DFT results

formula, space group, case, method, result, measured
PbMg₂, "Fm-3m, No. 225", -, SevenNet-0 (machine-learned potential), isotropic shear modulus μ (Hill approximation) 13.61 GPa; VRH-averaged elastic modulus E 35.81 GPa; single-crystal elastic constant C11 46.72 GPa; single-crystal elastic constant C12 25.21 GPa; single-crystal elastic constant C44 15.93 GPa; ν_VRH 0.316, "shear modulus = 28.4 GPa (Voigt average from measured stiffnesses), Young's modulus = 68.2 GPa, C11 = 71.7 GPa, C12 = 22.1 GPa, C44 = 30.9 GPa, Poisson's ratio = 0.21"
double perovskite WFeBa₂O₆, "Fm-3m, No. 225", -, CHGNet 0.3.0 (machine-learned potential), volume 14 Å³ per atom, volume = 13.46 Å³/atom (diffraction)
ZnCd₃S₂Se₂, "Pm, No. 6", "+1.5% uniaxial strain along [010], other dimensions held", PBE, average nearest-neighbor distance 2.525 angstrom; min. Se–1NN distance 2.504 angstrom; first-shell Se bond distance (max.) 2.683 angstrom, -
CaNa₂NI, "P4/mmm, No. 123", -, mBJ, hole conductivity effective mass (directional harmonic mean) 0.793 m_0, -
tetragonal ZrOS, "P4/nmm, No. 129", -, GW (G₀W₀@PBE), calculated bandgap 1.8 eV, -
Mn2AlSb, P21, +2% uniaxial strain along [001], PBE, a-axis length 4.907 angstrom; lattice parameter b 4.973 angstrom; c 5.042 angstrom; ρ 6.981 g/cc; average nearest-neighbor distance 2.548 angstrom; min. Al–1NN distance 2.529 angstrom, -
Sn₂Cu₃Ag₃, "Pm, No. 6", +0.8% uniaxial strain along [001], PBEsol, first-shell Sn bond distance (max.) 3.049 angstrom; mean strain normal to the load axis -0.310 %, -
Pb₅S₂Se₃, "R-3m, No. 166", "+1.5% uniaxial strain along [11-20], other dimensions held", PET-OMat-S (machine-learned potential), strain energy per atom 1.513 meV per atom; stress along the uniaxial loading direction (positive for tension) 1.114 GPa, -